First-principles data

Experimentally, Ga2O3 (C2/m) has a volume of 10.44 Å³/atom (273 K, diffraction). With SevenNet-0 (machine-learned potential), we obtain for Ga2O3 (Pbcn) a mean atomic volume of 9.8 Å3/atom. With DFT-r2SCAN, we obtain for Pt3Ta5Si8 (Pm, monoclinic) (+1.5% biaxial strain in the (001) plane) a first-shell Si bond distance (max.) of 3.126 Å and an ε_⊥ (normal to the (001) plane) of -1.543 %. Calculations on WVO4 (Pmma) (spins ferromagnetic) with DFT-PBE yield a mean atomic volume of 17.5 Å3/atom. Calculations on rock-salt VN with DFT (LDA) yield a mean density of states in a window of roughly ±0.2 eV centred on E_F of 0.809 states/eV per atom. With SevenNet-l3i5 (machine-learned potential), we obtain for AlTa3C (Pm-3m, cubic) a bulk modulus B_0 of 246 GPa. With DFT (LDA), we obtain for zinc-blende FeN (F-43m, cubic) (at 3 GPa) (remark: doubtful) a mean density of states in a window of roughly ±0.2 eV centred on E_F of 0.624 states/eV per atom and a mean magnitude of the group velocity on the Fermi surface of 3.813 10⁵ m/s. Experimentally, ZnS (P63mc) has a volume of 19.78 Å³/atom (16-layer polytype, diffraction). With Stillinger-Weber (force field), we obtain for ZnS (P63mc) (started as P63mc (form 1)) a mean atomic volume of 19.7 Å3/atom. With DFT-r2SCAN, we obtain for PdTeSe (P3m1) (-2% biaxial strain in the (11-20) plane) a mean density of states in a window of roughly ±0.2 eV centred on E_F of 0.455 states/eV per atom.